Calculated properties

Calculations on the Cd4 S3 Se1(010) surface (Pmn2<sub>1</sub>) (thickness t = 14.4 Å) with DFT-PBEsol yield a surface energy of 0.4 J/m2. With DFT-PBEsol, we obtain for V<sub>Y</sub><sup>×</sup> (next to 2 Se and 4 Si) in Se1 Si1 Y2 (P4/mmm) (calculated in a cell of 32 atoms) a density of states within about 0.4 eV of the Fermi level of 0.351 states/eV per atom. With DFT-PBEsol, we obtain for the (110) surface of HfZr5Ru4 (P4/mmm) (6.9 Å film) a surface energy of 2.1 J/m2. Calculations on As1 Ba3 Na3 Sb2 (P-62m) with PET-MAD-S 1.6 (machine-learned potential) yield a bulk modulus of 28 GPa. Calculations on Ba3 H8 Ni2 Sr1 (Amm2) with DFT (LDA) (remark: doubtful: it includes the strain energy of another functional's geometry) yield an energy of mixing from Sr2NiH4 and Ba2NiH4 in the I4/mmm structure of 5.971 meV/atom. Calculations on the In1 Sb2 Se1(010) surface (P-1) (thickness t = 14.0 Å) with DFT (LDA) (remark: doubtful: it includes the strain energy of another functional's geometry) yield a surface energy of 0.1 J/m2. With HSE06+D3, we obtain for a two-dimensional structure of Ca1 F12 Sb2 (P-1) (number of layers: 1) a cleavage energy of 0.2 J/m2. With DFT (r2SCAN), we obtain for V<sub>Se</sub><sup>×</sup> (site 4 of 4) in a sheet of Hf3 Se8 Ta1 (calculated in a cell of 36 atoms) a height between the outermost atoms of 3.573 Å, a mean outward shift of the defect site's first shell of neighbours of 0.386 Å and a largest shift of a host atom of 0.419 Å. With DFT (r2SCAN), we obtain for Ga<sub>Ru</sub><sup>×</sup> in Ga3 Mg2 Ru1 (R-3m) (24-site supercell, all Δμ = 0 relative to the elemental phases) a defect formation energy of 2.1 eV. With mBEEF, we obtain for Co2 Pt3 (I4/mmm) a calculated band gap of 0.0 eV. Calculations on As<sub>P</sub> in Ga1 P1 Sr1 (Pnma) (on 1 of 8 sublattice sites) with DFT (r2SCAN) yield a calculated gap between filled and empty levels of 0.000 eV. With v2-sregTM, we obtain for the I1 P1 Sr1 Zr1(11-20) surface (R3m) (thickness t = 4.0 Å) a density of states within about 0.2 eV of the Fermi level of 1.034 states/eV per atom. Calculations on the Cr1 Mo2 N4 V1(11-20) surface (P3m1) (thickness t = 6.9 Å) with r²SCAN+rVV10 yield a surface energy of 3.2 J/m2. With rVV10, we obtain for Sn<sub>Bi</sub> in Bi1 Cr1 S3 (P-1) (on 1 of 6 sublattice sites) a substitution energy of -0.3 eV. Calculations on Li1 Na3 S4 (C222) with DFT-PBEsol yield an energy of formation of -0.8 eV/atom. Calculations on Sc substituting for Zr in ZrMn4In (F-43m) (1 in 4) with DFT (r2SCAN) yield a density of states within about 0.4 eV of the Fermi level of 0.641 states/eV per atom, a spin polarisation near the Fermi level of -11.57 %, a net spin moment of the cell of 53.41 μB and a largest spin moment on one atom of 3.716 μB. With PET-MAD-S 1.6 (machine-learned potential), we obtain for Be1 Br3 Tl1 (C2/m) a lowest optical phonon at the zone centre (negative if imaginary) of 20.35 cm⁻¹. With DFT-PBEsol, we obtain for Ta4Mo (I4/mmm) a density of states within about 0.2 eV of the Fermi level of 1.137 states/eV per atom. With r²SCAN+rVV10, we obtain for V<sub>Mn</sub><sup>×</sup> in MnCl<sub>4</sub> (manganese(IV) chloride) (C2/c) (Mn-rich case, periodic cell with 30 atoms) a defect formation energy of 6.9 eV. With DFT-PBEsol, we obtain for the Mg4 Sn3(001) surface (Immm) (thickness t = 11.3 Å) a work function of 3.5 eV. With DFT-PBEsol, we obtain for the Ag1 In1 Ti1 Zn1(110) surface (P4mm) (thickness t = 8.4 Å) a surface energy of 1.3 J/m2. Calculations on Ni3Co4Ru (P4/mmm) with DFT-PBEsol yield a volume of 11 Å³/atom. With vdW-DF2, we obtain for Ru<sub>Zn</sub> in stannite Cu<sub>2</sub>ZnSiTe<sub>4</sub> (I-42m) (on 1 of 5 sublattice sites) a net spin moment of the cell of 1.999 μB and a largest spin moment on one atom of 1.049 μB. With DFT-PBEsol, we obtain for Li1 O6 Pb2 Tl1 (R3) a calculated widest gap near the Fermi level of 0.205 eV and a calculated gap between filled and empty levels of 0.205 eV. With OFR2, we obtain for Cd6 S5 Se1 (R3) a calculated widest gap near the Fermi level of 1.127 eV and a calculated gap between filled and empty levels of 1.127 eV. With WC, we obtain for Fe<sub>2</sub>O<sub>3</sub> (diiron trioxide) (R-3c) a density of states within about 0.2 eV of the Fermi level of 0.774 states/eV per atom, a spin polarisation near the Fermi level of -99.46 % and a largest spin moment on one atom of 0.921 μB. As measured, Fe2O3 (R-3c) has an ordered moment of 5 μB (α, corundum, for Fe). With DFT (r2SCAN), we obtain for SrZnO<sub>2</sub> (strontium zincate) (R-3m) a volume of 19 Å³/atom. Experimentally, SrZnO2 (Pnma) has a volume of 13.90 Å³/atom (diffraction). Calculations on In<sub>Sn</sub> in As1 Sb1 Sn1 Zn1 (I2<sub>1</sub>2<sub>1</sub>2<sub>1</sub>) (on 1 of 8 sublattice sites) with AM05 (remark: doubtful: it includes the strain energy of another functional's geometry) yield a substitution energy of 0.0 eV. With SCAN, we obtain for the Bi1 In2 Sb1(110) surface (I-42d) (thickness t = 7.0 Å) (remark: doubtful: it includes the strain energy of another functional's geometry) a surface energy of 0.4 J/m2. Calculations on As1 B5 Bi2 P2 (P1) with DFT-PBEsol yield a transverse speed of sound in a polycrystal of 3.979 km/s and an elastic Debye temperature of 530.0 K. With r²SCAN+rVV10, we obtain for the Fe1 Si2 Ti2(100) surface (P4/mbm) (thickness t = 9.0 Å) (remark: doubtful) a surface energy of 2.6 J/m2. Calculations on the Al1 Co1 Ti1(001) surface (Cmcm) (thickness t = 4.0 Å) with DFT-PBEsol yield a calculated band gap of 0.0 eV.